Simulation summary

[GGA-PBE] MgZn₂S₂Se (112̄0) surface [P3m1], 7.9-Å-thick slab: E_surf = 0.35 J/m2
[DFT-LDA] Mg2Cd2ZnHgTe6 [C2]: volume = 31.7 Å^3/atom
[GGA-PBEsol] Mg₄ZnO₅ [C2/m]: lattice parameter a = 9.900 Å, cell length b = 2.989 Å, lattice parameter c = 7.312 Å, ρ_calc = 4.280 g/cm³, average nearest-neighbor distance ⟨dNN⟩ = 2.102 Å, β angle of the conventional unit cell = 119.5 °
[MS2] BaSO₃ [Pnma] (remark: doubtful: it includes the strain energy of another functional's geometry): enthalpy of formation = -2.21 eV atom⁻¹ [lab value: BaSO3 (P21/m): formation enthalpy = -282.5 kcal/mol (298 K)]
[GGA-PBE] YSc₂In₂N₅ [Immm], Si dopant on a N site (next to 2 In and 4 Sc), with 20% silicon: theoretical energy gap between occupied and unoccupied states = 0.000 eV
[GGA-PBEsol] Sn₄As₃ [R3̄m]: volume = 24.7 Å^3/atom [lab value: volume = 24.76 Å³/atom (diffraction)]
[HSE] ScInO3 [R-3], (0001) surface, 18.9 Å film: EA = 2.43 eV
[HSE06@PBE] SrGaSiH (112̄0) surface [P3m1], 6.3-Å-thick slab: theoretical bandgap energy = 0.41 eV
[r2SCAN+D3(BJ)] Ga (010) surface [Cmce], 3.8-Å-thick slab: theoretical bandgap energy = 0.00 eV [lab value: bulk Ga (Cmce): band gap = 0 eV (a metal, no gap)]
[HSE06@PBE] beta-SnF2 [P212121], (001) surface, 8.2 Å film (remark: doubtful: the cells may differ in a second way, such as a distortion that only some of them made, so their differences needn't come from the stated change): theoretical bandgap energy = 4.55 eV
[HSE06@PBE] GaAlP₂ (010) surface [Pmc2₁], 13.4-Å-thick slab: ionization potential (IP) = 5.93 eV
[HSE] 2H-AlN: theoretical minimum direct band gap = 5.486 eV [lab value: band gap = 6.28 eV (wurtzite, 300 K)]
[GGA-PBEsol] PtNiSi₂ (100) surface [Pmn2₁], 5.2-Å-thick slab: E_surf = 1.86 J/m2
[GGA-PBE] Ga₅P₃As₂ (100) surface [I4̄m2], 5.9-Å-thick slab: average nearest-neighbor distance ⟨dNN⟩ = 2.397 Å, film thickness t from the outermost nuclear positions = 4.545 Å, shortest interatomic contact = 2.363 Å
[rVV10] Si₂GeN₄ [P2₁/m]: theoretical minimum direct band gap = 3.513 eV
[GGA-PBE] Bi₂InSbTe₃Se₃, neutral Sb-on-Bi antisite (next to 4 Se and 2 Te) in a sheet, 20-atom host supercell: theoretical widest band gap in the vicinity of the Fermi level = 0.658 eV, theoretical energy gap between occupied and unoccupied states = 0.658 eV
[GGA-PBE] α-FeSi₂: D(E) averaged from about 0.4 eV below to about 0.4 eV above EF = 0.365 states/eV per atom
[GGA-PBE] TaVC2 [P4/mmm], (110) surface, 8.7 Å film: E_surf = 1.32 J/m2
[LAK] LuSc₂N₃ (010) surface [Immm], 9.2-Å-thick slab: ionization potential (IP) = 3.63 eV
[GGA-PBEsol] Al3P2As [C222], neutral Al interstitial, 24-atom cell: maximum change in position of a host atom = 0.234 Å
[GGA-PBEsol] In2GaAl3Sb6 [Cm], Te substituting for Sb (site 3 of 6), 16.7% Te: theoretical widest band gap in the vicinity of the Fermi level = 0.217 eV, theoretical energy gap between occupied and unoccupied states = 0.000 eV
[GGA-PBEsol] YOCl, ultrathin sheet: lattice parameter a = 3.733 Å, average nearest-neighbor distance ⟨dNN⟩ = 2.468 Å, thickness between the outermost atoms = 5.235 Å, average bond length from Y to its 4 closest atoms = 2.192 Å
[GGA-PBEsol] CoNiSi₂ [Pmn2₁], neutral Si vacancy (site 2 of 2), -1.5% biaxial epitaxial strain on (100) (ordered-phase indexing), 32-atom simulation cell: D(E) averaged from about 0.4 eV below to about 0.4 eV above EF = 0.449 states/eV per atom
[r²SCAN] full-Heusler MnNi₂Sb (110) surface, 4.2-Å-thick slab (remark: doubtful: it includes the strain energy of another functional's geometry): E_surf = 0.98 J/m2
[PET-MAD-S 1.6+D3(BJ) (machine-learned potential)] LiAgBi2I8 [C2/m]: enthalpy of formation = -0.86 eV atom⁻¹
[GGA-PBEsol] TaNb₂C₃ [I4/mmm], neutral C vacancy (next to 5 Nb and 1 Ta), 30-atom supercell, referenced to the pure elements (remark: doubtful: it includes the strain energy of another functional's geometry): formation enthalpy = 0.35 eV
[DFT-LDA] PbBrI [P3m1], ultrathin sheet, layer count 1 (remark: doubtful): ionization potential (IP) = 6.58 eV
[GGA-PBEsol] GaS, ultrathin sheet: EA = 3.91 eV
[PBE+D3(BJ)] ε-GaSe, neutral interstitial F atom, 32-atom host supercell: maximum change in position of a host atom = 0.043 Å
[rev-vdW-DF2] NaCuO₂ [C2/m]: theoretical widest band gap in the vicinity of the Fermi level = 0.680 eV, theoretical energy gap between occupied and unoccupied states = 0.680 eV
[GGA-PBEsol] MgCdZnO₃ [P2₁], neutral Mg vacancy, 24-atom supercell, referenced to the pure elements: formation enthalpy = 8.28 eV
[WC] NbS₂, neutral Nb vacancy in a sheet, supercell size: 36 atoms, chemical potential limit: S-rich (remark: doubtful: it includes the strain energy of another functional's geometry): formation enthalpy = 2.89 eV